r2SCAN meta-GGA gives a neutral S-on-Te antisite (site 1 of 2) in Li2In2STe3 (space group C2) (32-atom cell) a calculated largest spacing between adjacent energy levels near the Fermi level of 1.840 eV and a calculated ε(lowest unoccupied) − ε(highest occupied) of 1.840 eV.
HSE06 hybrid DFT predicts that MoZnO4 (space group No. 13) has a calculated largest spacing between adjacent energy levels near the Fermi level of 3.557 eV and a calculated ε(lowest unoccupied) − ε(highest occupied) of 3.557 eV. In experiments on MoZnO4 (P2/c), the optical gap is 3.17 eV (at an unstated temperature, by optical absorption, on a powder of microcrystals).